Simulation summary

crystal, space group, functional, remark, formation energy [eV per atom], experimental value
Mn2IrRh2PtAl2, I-4, r²SCAN+rVV10, -, -0.86, -
AlIrTiCa, "F-43m, cubic", HSE, -, -0.50, -
NiPd2Si2, "P3m1, trigonal", GAM, doubtful: it relaxed to a cell whose proportions differ from the given one's by over 8%, -0.01, -
CrCa2O3Br, "P4/nmm, tetragonal", rVV10, not the ground state, -2.63, -
WTi2ZrC4, "C2/m, monoclinic", LDA, doubtful: it includes the strain energy of another functional's geometry, -0.74, -
YSeCl, "Pmmn, orthorhombic", rev-vdW-DF2, -, -2.17, -
CoPdZrSi2, F222, GGA-PBEsol, -, -0.84, -
SrPb2Te2Se, Immm, LDA, doubtful: it includes the strain energy of another functional's geometry, -0.85, -
Ni2RhTa, "P4/mmm, tetragonal", RPA@PBEsol, doubtful: it includes the strain energy of another functional's geometry, -0.44, -
NiGeS3, "P-31m, trigonal", PET-OMat-S (machine-learned potential), doubtful: it includes the strain energy of another functional's geometry, -0.17, -
C15 Ni2Sc, -, r²SCAN, -, -0.50, "formation enthalpy -129 kJ/mol (give or take 0.024, by direct synthesis calorimetry)"
PtFeBaP2, "F222, orthorhombic", GGA-PBEsol, -, -0.84, -
Sn2KCsAs2, "P3m1, trigonal", PET-OMat-S+D3(BJ) (machine-learned potential), -, -0.40, -
Mg4Zn3CdS8, C2, LDA, -, -1.18, -
CoFe4Nb, "F-43m, cubic", GAM, doubtful, 0.10, -
MgGa2O4, Cmce, MS1, -, -2.18, -
Zn2STe, "R3m, rhombohedral", SG4, doubtful: it includes the strain energy of another functional's geometry, -0.47, -
Mg2AlTaO6, R3, HSE, -, -2.99, -
Co3Ru, P-6m2, SevenNet-0 (machine-learned potential), -, 0.11, -
Sr6N2BiAs, "Fm-3m, cubic", optB88-vdW, doubtful: it includes the strain energy of another functional's geometry, -1.04, -
La2Co2Si, R-3m, r²SCAN+rVV10, -, -0.31, -
NiRuSc2, "Fm-3m, cubic", PET-OMat-S (machine-learned potential), -, -0.55, -
NaLiInSbS4, P2/m, HSE, -, -0.81, -
La3Ca3As2PS3, "Cm, monoclinic", HSE, -, -1.98, -
Bi4ZnMgSe8, "R3m, rhombohedral", GGA-PBEsol, -, -0.42, -
CdPbSe2, "C2/m, monoclinic", GGA-PBEsol, -, -0.49, -
CuAg4Co3, "P2/m, monoclinic", rSCAN, doubtful: it includes the strain energy of another functional's geometry, 0.37, -
B5PBi2Sb2, "I-4m2, tetragonal", PET-OMAD-S (machine-learned potential), -, 0.48, -
VMnO4, "Pmc21, orthorhombic", GGA-PBEsol, -, -2.06, -
PdMn2Ti3, "P4/mmm, tetragonal", MACE-MPA-0 (machine-learned potential), -, -0.46, -
Bi4CaSrBa2Li4, "C2/m, monoclinic", PBEsol+D3, doubtful: it includes the strain energy of another functional's geometry, -0.89, -
Rh5Fe2Si, "Pbam, orthorhombic", MACE-MPA-0 (machine-learned potential), -, -0.30, -